| compound | functional | electron band mass [m₀] | lab value |
|---|---|---|---|
| zincblende ZnTe | PBEsol+D3(BJ) | 0.09 | electron mass 0.13 m_e |